DFT results

* (100)-oriented MgAc2O4 surface [I4/mmm], 9.8 Å thick: r2SCAN ionization potential (IP) 3.82 eV
* (100)-oriented Cd3Zn3S4Se2 surface [C2], 12.1 Å thick: LDA ionization potential (IP) 5.94 eV
* (101)-oriented LaRhAsF surface [P4/nmm], 3.6 Å thick: r2SCAN ionization potential (IP) 3.71 eV
* BaAg2SnS2Se2 [C2], (100) surface, 4.1 Å film: PBEsol ionization potential (IP) 5.69 eV
* (110)-oriented MgAgP surface [F-43m], 10.7 Å thick: rSCAN ionization potential (IP) 4.36 eV
* HfZrS3Te [Pm], sheet, 1 ML: HSE06+D3 ionization potential (IP) 5.44 eV
* RbLiCd3O4 [Cm], (010) surface, 7.3 Å film: PBEsol ionization potential (IP) 4.74 eV
* orthorhombic SrSnO3 [Pnma], (001) surface, 5.7 Å film: PBEsol ionization potential (IP) 5.07 eV; vs experiment: SrSnO3 (Pnma): ionisation energy = 8.024 eV (film, 11 nm, in situ UPS)
* Mg2PbF6 [P-31m], (10-11) surface, 10.3 Å film: HSEsol ionization potential (IP) 8.46 eV
* CuAsSe2 [Pnma], sheet, 1 ML: rVV10 ionization potential (IP) 4.63 eV
* (11-20)-oriented SrAgBi surface [P63mc], 4.9 Å thick: HISS ionization potential (IP) 3.78 eV
* (11-20)-oriented RbFeO6I surface [P312], 7.5 Å thick: vdW-DF-cx ionization potential (IP) 6.29 eV
* (10-10)-oriented SrTe surface [P63/mmc], 4.0 Å thick: HISS+SOC ionization potential (IP) 5.06 eV
* Rb2TeO2F4, (110) film, about 10 Å thick ({10-10} on the underlying hexagonal axes): LDA ionization potential (IP) 6.15 eV
* (110)-oriented CaIrO3-type MgGeO3 surface, 5.4 Å thick: LDA ionization potential (IP) 6.03 eV
* (010)-oriented SrCO3 surface [P21/m], 7.6 Å thick: PBEsol ionization potential (IP) 5.88 eV
* (010)-oriented monoclinic fergusonite LuNbO4 surface, 5.4 Å thick: PBEsol ionization potential (IP) 7.17 eV
* InSbSe, Pb substituting for Sb (site 2 of 2) in a sheet, 1 in 12: PBEsol (remark: doubtful) ionization potential (IP) 4.88 eV
* Ba2CuGe2O7 [P-421m], (100) surface, 4.2 Å film: SOGGA ionization potential (IP) 4.48 eV
* (010)-oriented SnSi6C surface [Cm], 5.5 Å thick: rev-vdW-DF2 ionization potential (IP) 5.04 eV
* CsIBr2 [R-3m], (10-10) surface, 3.7 Å film: PBEsol (remark: doubtful: a label or description may not fit the structure that was computed) ionization potential (IP) 6.52 eV
* Cd2Zn3S2Se3 [R3m], (11-20) surface, 6.0 Å film: HISS ionization potential (IP) 6.66 eV
* (100)-oriented MgTl2SiSe4 surface [I-42m], 4.0 Å thick: AM05 ionization potential (IP) 5.55 eV
* VAlF5 [Immm], (001) surface, 3.8 Å film: HSEsol ionization potential (IP) 8.93 eV